DFT results

## Zr$_{3}$GeSn$_{2}$ in Cm, no. 8
LDA results
density of electronic states g(E) within roughly 0.2 eV on either side of the Fermi level: 0.376 states/eV per atom

## calomel (HgCl)
r2SCAN results
theoretical bandgap: 2.67 eV
measured: band gap 3.5 eV

## Rb2PtI6 in Fm-3m, +3% biaxial strain in the (001) plane
r2SCAN results
theoretical bandgap: 0.57 eV
measured: unstrained Rb2PtI6 (Fm-3m): band gap 1.33 eV (powder)

## NbNBr in Pmn2$_{1}$, no. 31, uniaxial [100] strain of +1%
LDA results
density of electronic states g(E) within roughly 0.2 eV on either side of the Fermi level: 0.463 states/eV per atom